Calculations on InAg3La2 (space group Fmmm) with r²SCAN yield a real part ε1 of the complex permittivity for 633 nm light of -10 and an imaginary part of the dielectric function at 633 nm of 15.
Calculations on Sc6Sn2ON (space group Fm-3m) with r²SCAN yield an absorption cross section per unit volume of a small sphere in water from 400 to 700 nm of 18 μm²/μm³ and an absorption cross section per unit volume of a small sphere in water from 700 to 1350 nm of 6.8 μm²/μm³.
With r2SCAN+rVV10, we obtain for GaBa2AsTe5 (space group Pnma) a calculated Eg (direct) of 1.39 eV and a calculated electronic band gap Eg with SOC included of 1.09 eV.
With r2SCAN+rVV10, we obtain for AgSb6Te10 (space group R-3m) an interband contribution to ε2 at 3 eV of 19 and an interband contribution to ε2 at 5 eV of 2.8.
Calculations on In5PtPdBa (space group Imm2) with r²SCAN yield a R(450 nm) of 57 %, a R(550 nm) of 64 %, a R(633 nm) of 67 % and a R(650 nm) of 67 %.
Calculations on Zn2PdZr (space group Pmmn) with r²SCAN yield a mean Bader charge on zirconium atoms of 1.51 e, a mean Bader charge on palladium atoms of -1.01 e and a mean Bader charge on zinc atoms of -0.25 e.
Calculations on TaMo2Si6 (space group C222) with r²SCAN yield an interband contribution to ε2 at 0.5 eV of 21, an interband contribution to ε2 at 0.75 eV of 14, an interband contribution to ε2 at 1 eV of 7.2, an interband contribution to ε2 at 1.25 eV of 6.7, an interband contribution to ε2 at 1.5 eV of 14 and an interband contribution to ε2 at 2 eV of 22.
With r²SCAN, we obtain for Al4PtPdSr2 (space group Amm2) a stiffness matrix element C44 of 26.6 GPa, a stiffness matrix element C55 of 29.4 GPa and a stiffness matrix element C66 of 62.9 GPa.
Calculations on SnGe2O6 (space group C2/c) with r²SCAN yield a cell volume per atom of 13.3 Å^3/atom.
With r²SCAN, we obtain for AgRh2Sc3 (space group P4/mmm) a dNN(Sc–Rh) of 2.77 Å and a dNN(Sc–Ag) of 2.98 Å.
With r²SCAN, we obtain for Ga2Ca3Si2 (space group Immm) a R(450 nm) of 44 %, a R(550 nm) of 42 %, a R(633 nm) of 40 % and a R(650 nm) of 39 %.
Calculations on Zn4Ni5Ta (space group P4/mmm) with r²SCAN yield a hyperbolic spectral bandwidth Δ(ħω) of 0.00 eV and a mean imaginary part of the interband dielectric function from 800 to 2500 nm of 38.
With r2SCAN+rVV10, we obtain for SiTeS (space group P21/c) an occupied S 3p band center relative to the valence band maximum of -3.11 eV.
Calculations on W5VNb4 (space group P4/mmm) with r²SCAN yield a bulk modulus K of 244 GPa.
Calculations on CH10AlFN2O6P2 (space group Cmcm) with r2SCAN+rVV10 yield a cell volume per atom of 9.3 Å^3/atom. Experiment gives it a volume of 9.48 Å³/atom (153 K, diffraction).
Calculations on RhCo3Zr4 (space group R-3m) with r²SCAN yield a lightness (L*) of 74, a CIELAB a* (+ red, − green) of 2, a CIE b* of 0.00 and a C*ab of 2.